Computed values

crystal, symmetry, system, experiment, theory, computed energy band gap [eV]
trigonal tellurium, P3₁21, +1% biaxial strain parallel to (0001), unstrained Te (P3121): band gap 0.33 eV, GW (G₀W₀@PBE), 0.6